DFT results

Task: estimate the SCC-DFTB (tight binding) result for a (001)-oriented surface of cubic Ag (silver) in Fm$\bar{3}$m (10.4 Å thick).
Answer: surface energy 1.20 J/m²
In experiments on Ag (Fm-3m), the mean surface energy is 1.086 J/m².

Q: What does PBEsol give for YLuSc2O6 in R3?
A: The mean electronic relative permittivity is 4.440, the long-wavelength refractive index (mean over directions) is 2.107 and the birefringence (extraordinary less ordinary index) is -0.116.

Task: estimate the PBEsol result for a (001)-oriented surface of monoclinic MgSnO$_3$ (magnesium metastannate) in C2/m (18.1 Å thick).
Answer: electron affinity 5.15 eV

Q: What does WC give for the cubic MnZn (110) surface in Pm$\bar{3}$m (10.4 Å thick)?
A: The density of states within about 0.2 eV of the Fermi level is 0.793 states/eV per atom, the spin polarisation near the Fermi level is -58.49 % and the largest spin moment on one atom is 3.283 μB.

Task: estimate the LDA result for Ga substituting for Sc in YSc2InN4 in I4/mmm (1 in 8) (remark: doubtful: it includes the strain energy of another functional's geometry).
Answer: substitution energy 4.48 eV

Task: estimate the PBE+D3(BJ) result for an isolated sheet of 1T-platinum diselenide in P$\bar{3}$m1 (2L).
Answer: electron affinity 4.57 eV

Task: estimate the r2SCAN+rVV10 result for α-zirconium nitride iodide in Pmmn.
Answer: hole mass (harmonic mean over directions) 0.403 m_e

Task: estimate the SevenNet-0+D3(BJ) (machine-learned potential) result for monoclinic YTaO$_4$ (yttrium tantalate) in P2$_1$/c.
Answer: volume 13.3 Å³ per atom
In experiments on YTaO4 (P2/c), the volume is 12.21 Å³/atom (diffraction).

Q: What does PBE give for the rhombohedral PdNi (10$\bar{1}$0) surface in R$\bar{3}$m (3.9 Å thick)?
A: The mean distance to the nearest neighbour is 2.491 Å, the distance between the film's outermost nuclei is 2.832 Å and the shortest distance between two atoms is 2.368 Å.

Task: estimate the HSE06@PBE result for the (001) surface of rock-salt SrO in Fm-3m (12.8 Å film).
Answer: theoretical smallest direct gap 3.837 eV
Experiment gives bulk SrO (NaCl structure, Fm-3m) a smallest direct gap of 5.79 eV (2 K, at X).

Task: estimate the PBE result for tetragonal ordered HgSe$_{0.5}$S$_{0.5}$ in P$\bar{4}$m2.
Answer: volume 28.9 Å³ per atom

Q: What does r²SCAN give for the rhombohedral B$_2$NP (11$\bar{2}$0) surface in R3m (8.7 Å thick)?
A: The mean distance to the nearest neighbour is 1.633 Å, the distance between the film's outermost nuclei is 8.106 Å and the shortest distance between two atoms is 1.482 Å.

Task: estimate the PBEsol result for a neutral vacancy on the Ga sublattice (VGa) in rhombohedral InGaMgO$_4$ in R3m (28-atom supercell).
Answer: mean outward shift of the defect site's first shell of neighbours 0.144 Å and largest shift of a host atom 0.397 Å

Task: estimate the r²SCAN result for monoclinic AlIn$_3$BP$_5$ in Cm.
Answer: mean distance from In to its 4 nearest neighbours 2.532 Å and mean distance from Al to its 4 nearest neighbours 2.366 Å

Task: estimate the r2SCAN+D3(BJ) result for an isolated sheet of Janus SnSSe in P3m1 (3L) (remark: doubtful).
Answer: ionization potential 6.66 eV

Task: estimate the r²SCAN result for the (11-20) surface of NbMoN2 in P-6m2 (8.7 Å film).
Answer: work function 4.23 eV